Simulation summary

orthorhombic Cu8SiS6 (Pmn2_1, orthorhombic) by HSE06 → total magnetic moment per atom 0.00 μ_B/atom
ordered spinel Li2MgMn3O8 by r²SCAN → total magnetic moment per atom 0.64 μ_B/atom [lab value: net moment = 0.643 μB/atom (roughly, at 1.8 K, by magnetisation measurements, on a polycrystal)]
orthorhombic lanthanum oxyorthosilicate (La2SiO5) (Cmc2_1, orthorhombic) by r²SCAN → total magnetic moment per atom 0.00 μ_B/atom
Ba2Ta7O9S (P4mm) by r²SCAN → total magnetic moment per atom 0.00 μ_B/atom
Rh2ZnGe2 (P-3m1) by r²SCAN → total magnetic moment per atom 0.00 μ_B/atom
monoclinic hafnium titanate (HfTiO4) (P2/c, monoclinic) by r2SCAN+U → total magnetic moment per atom 0.00 μ_B/atom
orthorhombic Si5O4Se6 (C222_1, orthorhombic) by r²SCAN → total magnetic moment per atom 0.00 μ_B/atom
Ca3Si2O7 (P21/c) by r²SCAN → total magnetic moment per atom 0.00 μ_B/atom
tetragonal TlAgTe2 (P4/nmm, tetragonal) by r2SCAN+rVV10 → total magnetic moment per atom 0.00 μ_B/atom
LaNiPdP2 (P4/nmm) by r²SCAN → total magnetic moment per atom 0.00 μ_B/atom
tetragonal Li3In3SiTe4Se4 (P-4, tetragonal) by r2SCAN+rVV10 → total magnetic moment per atom 0.00 μ_B/atom
orthorhombic CoNiSn3 (Pnnm, orthorhombic) by r²SCAN → total magnetic moment per atom 0.00 μ_B/atom
YSc4SbAs4 (I4/m) by PBEsol → total magnetic moment per atom 0.00 μ_B/atom
cubic Pd4In3Sb5 (P-43m, cubic) by r²SCAN → total magnetic moment per atom 0.00 μ_B/atom
tetragonal Pd4ZnIn3 (P4/mmm, tetragonal) by r²SCAN → total magnetic moment per atom 0.00 μ_B/atom
cubic magnesium polonide (MgPo) (F-43m, cubic) by r2SCAN+rVV10 → total magnetic moment per atom 0.00 μ_B/atom